First-principles data

TASK predicts that Mg2Y3CrS8 (space group #166) has a largest atomic spin magnetic moment of 3.347 μB. r²SCAN gives Ba3Ga2Ge2 (space group Immm) a formation energy per atom of -0.68 eV atom⁻¹. HISS gives a (110)-oriented Co3Al surface (space group #225) (4.0-Å-thick slab) a calculated bandgap of 0.00 eV. AM05 predicts that a La_Nb center in D022 niobium trialuminide (substituted fraction x = 1/9) has a density of states within about 0.4 eV of the Fermi energy of 0.239 states/eV per atom. HSEsol predicts that a (101)-oriented RhCu4Zn5 surface (space group #123) (5.8-Å-thick slab) (remark: doubtful: it includes the strain energy of another functional's geometry) has a surface formation energy of 1.73 J/m2. HSE06 predicts that Ba2MgSi2O7 (space group C2/c) has a cell length a of 8.432 Å, a b of 10.76 Å and a c-axis length of 8.469 Å. Experiment gives Ba2MgSi2O7 (C2/c) a = 8.417, b = 10.719, c = 8.45 Å (X-ray powder diffraction, on the paper's own axes). PBEsol predicts that a Pt_Pd center in CaPdSi (space group #14) (substituted fraction x = 1/8) has a density of states within about 0.4 eV of the Fermi energy of 0.381 states/eV per atom. r²SCAN predicts that a neutral Co_Al center (next to 6 Al, 6 Co and 2 Ir) in IrCo4Al5 (space group #65) (periodic cell with 40 atoms) (remark: doubtful) has a density of states within about 0.4 eV of the Fermi energy of 0.331 states/eV per atom, a spin polarisation in the vicinity of the Fermi level of 15.26 %, a total magnetic moment per cell of 5.951 μB and a largest atomic spin magnetic moment of 2.160 μB. r²SCAN predicts that a Ce_Al center in alumina (space group #60) (substituted fraction x = 1/16) has a total magnetic moment per cell of 1 μB and a largest atomic spin magnetic moment of 0.900 μB. r²SCAN predicts that Hf2Ir2CoNiAlGa (space group #24) (remark: doubtful: it includes the strain energy of another functional's geometry) has a formation energy per atom of -0.81 eV atom⁻¹. PBEsol predicts that the (110) surface of V3Se4 (space group C2/m) (12.8 Å film) (remark: not the ground state) has a magnetic moment of 0.42 μ_B/atom. r²SCAN predicts that a (010)-oriented La6Ru2Zn surface (space group #12) (7.8-Å-thick slab) has a density of states within about 0.2 eV of the Fermi energy of 1.015 states/eV per atom. r2SCAN+SOC predicts that InGaSb2 (space group #26) (remark: doubtful: it includes the strain energy of another functional's geometry) has a formation energy per atom of -0.21 eV atom⁻¹. PBEsol predicts that a neutral Vac_S center in a sheet of Hf3S2SeTe3 (36-atom supercell, elemental reference states) has a defect formation energy of 4.08 eV. LDA gives a neutral N interstitial in InAl5N3P3 (space group P3m1) (48-atom cell) a density of states within about 0.4 eV of the Fermi energy of 0.133 states/eV per atom. r2SCAN+D3(BJ) gives a neutral O vacancy (next to 3 Ga) in ZnGa2GeO6 (space group P-3m1) (40-atom cell, from the pure elements) a defect formation energy of 4.55 eV. r2SCAN+rVV10 gives AlB5N6 (space group #189) (remark: doubtful: the cell and its end members may not have kept one structure) a mixing energy relative to BN and AlN in the P-6m2 structure of 163.1 meV atom⁻¹. r²SCAN predicts that a neutral Vac_Ir center (site 3 of 3) in La4Ir3Cu (space group #25) (32-atom supercell, elemental reference states) has a defect formation energy of 1.46 eV. r²SCAN gives Sr12Ag3Pt (space group R-3) a formation energy per atom of -0.23 eV atom⁻¹. PBEsol predicts that an Au_Ag center in Sr4Ag (space group #166) (substituted fraction x = 1/7) has a substitution energy of -1.23 eV. HSE06 predicts that a neutral Si_i center in GeSi15 (space group #25) (periodic cell with 32 atoms) has a calculated width of the largest electronic gap close to EF of 0.802 eV and a calculated occupied-unoccupied gap of 0.000 eV. PBEsol predicts that a Zr_Pt center in L12 CrPt3 (space group #221) (substituted fraction x = 1/24) has a density of states within about 0.4 eV of the Fermi energy of 0.991 states/eV per atom, a spin polarisation in the vicinity of the Fermi level of 60.19 % and a largest atomic spin magnetic moment of 2.799 μB. HSE06 gives Cr2Ir (space group Fd-3m) a density of states within about 0.4 eV of the Fermi energy of 0.507 states/eV per atom. HSE06 gives a Sb_Se center (3-fold site) in TlHfSe2Cl (space group #11) (substituted fraction x = 1/16) a calculated width of the largest electronic gap close to EF of 1.139 eV and a calculated occupied-unoccupied gap of 0.000 eV.